compound & symmetry & case & method & remark & result & observed \\
\hline
Mg2BeSe3 & Cc & - & r2SCAN meta-GGA & without LO-TO splitting & highest-frequency Γ mode without LO–TO splitting 463 cm⁻¹ & - \\
V-Mn-Ga compound VMnGa & I4mm, No. 107 & +1.5% uniaxial strain along [001] & r2SCAN meta-GGA & - & mean strain normal to the load axis -0.441 % & - \\
Nb-W compound Nb5W3 & P4/mmm, No. 123 & - & PET-OMAD-S (machine-learned potential) & - & elastic tensor component C44 48.85 GPa; Poisson's ratio (Hill) 0.372; longitudinal sound speed in the polycrystalline material 4.595 km s⁻¹; polycrystalline transverse sound velocity 2.075 km s⁻¹; θD^el 272.0 K & - \\
sodium indium iodide Na2InI3 & Immm, No. 71 & - & r2SCAN meta-GGA & - & lowest optical phonon frequency at Γ (imaginary shown as negative) 31.38 cm⁻¹; direction-averaged optical dielectric constant 4.299; orientationally averaged refractive index in the long-wavelength limit 2.073 & - \\
lead cadmium telluride PbCd5Te6 & R3, No. 146 & - & PET-OMAD-S (machine-learned potential) & - & formation energy -0.3 eV/atom & - \\
Pb7S2Se2Te3 & C2/m, No. 12 & - & DFT (PBEsol) & doubtful: the gap is so narrow that the bands may be inverted & CBM effective mass 0.12 m_0 & - \\
Be5Ti & P6/mmm & - & DFT-LDA & - & near-Fermi-level density of states (DOS, window half-width ≈ 0.2 eV) 0.316 states/eV per atom; GH 141.9 GPa; polycrystalline Young's modulus (Hill) 317.6 GPa; elastic tensor component C11 303.4 GPa; elastic tensor component C12 71.34 GPa; elastic tensor component C13 45.76 GPa & - \\
Pb2O3 & P21/c & - & r2SCAN+rVV10 & - & atomic volume 15 Å³/atom & volume = 15.28 Å³/atom (diffraction) \\